{"compound": "Ba₂I₂MgS₂", "space_group": "I4/mmm, No. 139", "method": "LAK", "cell volume per atom [Å^3/atom]": 33}
{"compound": "ErCoZn", "space_group": "Imma", "method": "GGA-PBEsol", "cell volume per atom [Å^3/atom]": 16}
{"compound": "Sc2TiO5", "space_group": "Cmc21", "method": "HSE12", "cell volume per atom [Å^3/atom]": 12}
{"compound": "Ga3As3Te4Se2", "space_group": "P-1", "method": "r²SCAN", "cell volume per atom [Å^3/atom]": 25}
{"compound": "zinc-blende CdSe", "method": "GGA-PBEsol", "cell volume per atom [Å^3/atom]": 28, "observed": "CdSe (P63mc): volume 28.05 Å³/atom (diffraction)"}
{"compound": "MgHg2S3", "space_group": "Cc", "method": "PBE0", "cell volume per atom [Å^3/atom]": 25}
{"compound": "AgAlSe₂", "space_group": "R3̄m, No. 166", "method": "DFT-LDA", "cell volume per atom [Å^3/atom]": 22, "observed": "AgAlSe2 (I-42d): volume 23.83 Å³/atom (diffraction)"}
{"compound": "MgO₅Zn₄", "space_group": "C2/m, No. 12", "method": "HSE", "cell volume per atom [Å^3/atom]": 10}
{"compound": "F₆PTl", "space_group": "R3̄m, No. 166", "method": "DFT-LDA", "cell volume per atom [Å^3/atom]": 13, "observed": "F6PTl (Pa-3): volume 15.64 Å³/atom (diffraction)"}
{"compound": "BiCl₆In₂Rb", "space_group": "R3, No. 146", "method": "GGA-PBEsol", "cell volume per atom [Å^3/atom]": 35}
{"compound": "S₂Zr", "space_group": "R3̄m, No. 166", "system": "under an applied pressure of 1.5 GPa", "method": "PET-OMAD-S+D3(BJ) (machine-learned potential)", "cell volume per atom [Å^3/atom]": 20}
{"compound": "IrPTe", "space_group": "P2₁3, No. 198", "method": "DFT-LDA", "cell volume per atom [Å^3/atom]": 18}
{"compound": "Cl₂F₂PdRb₂", "space_group": "Pmm2, No. 25", "method": "GGA-PBEsol", "cell volume per atom [Å^3/atom]": 25}
{"compound": "Nb4Rh", "space_group": "I4/m", "method": "PET-OMat-S (machine-learned potential)", "cell volume per atom [Å^3/atom]": 17}
{"compound": "CoPdNi2In", "space_group": "P3m1", "method": "mBEEF", "cell volume per atom [Å^3/atom]": 15}
{"compound": "AuIn₂Nb", "space_group": "P4/mmm, No. 123", "method": "r²SCAN+SOC", "cell volume per atom [Å^3/atom]": 19}